crystal, symmetry, system, method, remark, result, measured
AuAs, Imma, with the lattice vectors of AuP, HSE, doubtful, computed band gap 0.28 eV, -
AlBN2, Pmc2_1, "(100) biaxial strain, ε = -1.2%", optPBE-vdW, -, computed smallest valence-to-conduction band gap at the same k-point 4.701 eV, -
ordered Mg0.5Zn0.5Se0.5S0.5, P1, "(001) biaxial strain, ε = -2.4%", GGA-PBEsol, -, εs 10.1, -
anti-Ruddlesden–Popper Ca4Bi2O, -, -, r2SCAN0, -, computed band gap 2.42 eV, -
LuTaO4 (lutetium tantalate), I4_1/a, -, HSE, -, computed band gap 6.04 eV, -
Ca2Mg3Al, R-3m, -, AM05, -, E_f -0.15 eV atom⁻¹, -
MoCu3, P4/mmm, -, r²SCAN, -, phonon-limited in-plane resistivity ρab at 300 K 7.645 μΩ-cm; electron-phonon coupling constant λ 0.391; electronic MFP λe (T = 300 K) 11.05 nm, -
ordered Mg0.5Zn0.5Te, Pmc2_1, -, r²SCAN, -, computed smallest valence-to-conduction band gap at the same k-point 2.168 eV, -
K2TeO3 (potassium tellurite), P321, -, GGA-PBEsol, -, V/N 20.0 Å^3/atom, K2TeO3 (P-3): volume 20.11 Å³/atom (diffraction)
Hf2ZrS4Se2, Cm, -, MACE-MPA-0+D3(BJ) (machine-learned potential), -, Hill-averaged shear modulus GH 24.83 GPa; Young's modulus (Voigt–Reuss–Hill average) 61.56 GPa; highest Gamma-point phonon wavenumber of the calculated cell 312.6 cm^-1; formation energy referenced to the P31m phases of Hf3S4Se2 and Zr3S4Se2 -0.384 meV per atom; ν (Hill average) 0.239, -
RbScGeBr6, P312, -, r²SCAN, doubtful, effective mass of electrons 9.15 m0, -
Mg3Zr2, R-3m, -, EAM (force field), -, softest optical mode frequency at q = 0 (negative if unstable) 58.76 cm^-1, -
MoRu2, I4/mmm, -, HISS+SOC, -, electronic density of states near the Fermi level (within about 0.2 eV) 1.007 states/eV per atom; average vF 4.879 10⁵ m/s, -
CaPtAs2O8, C2/m, "(001) biaxial strain, ε = -1%", vdW-DF3-opt1, -, computed band gap 1.50 eV, -
CoNiAgAl, Pmm2, -, EAM (force field), -, Hill-averaged shear modulus GH 33.89 GPa; Young's modulus (Voigt–Reuss–Hill average) 92.48 GPa; ν (Hill average) 0.364; longitudinal sound speed in the polycrystalline material 4.628 km s⁻¹; transverse sound velocity vt of the polycrystalline aggregate 2.138 km s⁻¹; θD from elastic constants 296.6 K, -
rock-salt LiBr, Fm-3m, -, GGA-PBEsol, -, V/N 19.8 Å^3/atom, volume 20.81 Å³/atom (diffraction)